Calculated properties

MgSn5 in P-62m by GGA-PBEsol -> volume 25.3 Å³ per atom
Na2CdSnSe4 in I-4 by r²SCAN (remark: without LO-TO splitting) -> highest zone-center phonon 235 cm⁻¹
SrMgHgN2 in I4mm, tetragonal by r²SCAN (remark: doubtful) -> mean distance from the Hg site to its 2 nearest neighbours 2.056 Å
Al2BAs3 in I-4m2, tetragonal, -1.5% biaxial strain in the (001) plane by PET-OMAD-S+D3(BJ) (machine-learned potential) -> volume 18.8 Å³ per atom
MgY2ScN in P4/mmm by GGA-PBEsol -> formation energy -0.82 eV per atom
GaSb in R-3m, rhombohedral, +2% uniaxial strain along [0001], other dimensions held by GGA-PBEsol -> calculated band gap 0.00 eV; vs expt.: unstrained GaSb (zinc blende, F-43m): band gap = 0.72 eV (300 K, optical absorption)
Ca2Pd3Sn2 in R3m by GGA-PBEsol -> lowest optical phonon at the zone centre (negative if imaginary) 63.21 cm⁻¹, resistivity from phonons at 300 K (in the basal plane) 31.04 μΩ cm, resistivity from phonons at 300 K (along c) 38.91 μΩ cm, electron-phonon coupling constant λ 0.639, electrons' mean free path at 300 K 5.106 nm
RhPdCuAl in F-43m, cubic, +1% biaxial strain in the (111) plane by r²SCAN (remark: without LO-TO splitting) -> highest zone-center phonon 294 cm⁻¹
BePbSn2Te4 in P2/m, monoclinic by GGA-PBEsol -> density of states within about 0.2 eV of the Fermi level 0.122 states/eV per atom, shear modulus (Hill average) 23.86 GPa, Young's modulus (Hill average) 61.46 GPa, Poisson's ratio (Hill average) 0.288, longitudinal speed of sound in a polycrystal 3.384 km/s, transverse speed of sound in a polycrystal 1.846 km/s
Al2Sn2Se3S in Fmm2, orthorhombic by r²SCAN -> mean distance from Se to its 2 nearest neighbours 2.414 Å
1T-HfS2 in P-3m1, +3% uniaxial strain along [1-100] by PBEsol on HSE06 bands + SOC (remark: doubtful) -> electron mobility at 300 K (mean over directions) 28.10 cm²/(V s), electron mobility at 300 K (along the stress) 16.12 cm²/(V s), electron mobility at 300 K (across the stress, on average) 34.09 cm²/(V s), hole mobility at 300 K (mean over directions) 20.59 cm²/(V s), hole mobility at 300 K (along the stress) 8.980 cm²/(V s), hole mobility at 300 K (across the stress, on average) 26.40 cm²/(V s)
LuZnGa2 in P4/mmm by GGA-PBEsol -> elastic constant C13 51.03 GPa, elastic constant C33 161.0 GPa, elastic constant C44 66.56 GPa, Drude plasma energy (mean over directions) 6.008 eV, Drude plasma energy (in the basal plane) 5.916 eV, Drude plasma energy (along c) 6.188 eV
Ti2SnN in R-3m by GGA-PBEsol -> elastic Debye temperature 418.1 K
Pb3O4 in Pbam, +0.75% biaxial strain in the (100) plane by r²SCAN -> lowest optical phonon at the zone centre (negative if imaginary) 31.26 cm⁻¹, mean electronic relative permittivity 5.892, long-wavelength refractive index (mean over directions) 2.427; vs expt.: unstrained Pb3O4 (minium): refractive index = 2.42 (at 589 nm, single listed value)
KAgTe in P63/mmc, hexagonal by GGA-PBEsol -> lattice constant a 4.737 Å, lattice constant c 9.544 Å, density 4.915 g/cm³, mean distance to the nearest neighbour 3.033 Å
MgNb2Ni3 in P4/mmm, tetragonal, +1.6% biaxial strain in the (001) plane by r²SCAN (remark: without LO-TO splitting) -> highest zone-center phonon 289 cm⁻¹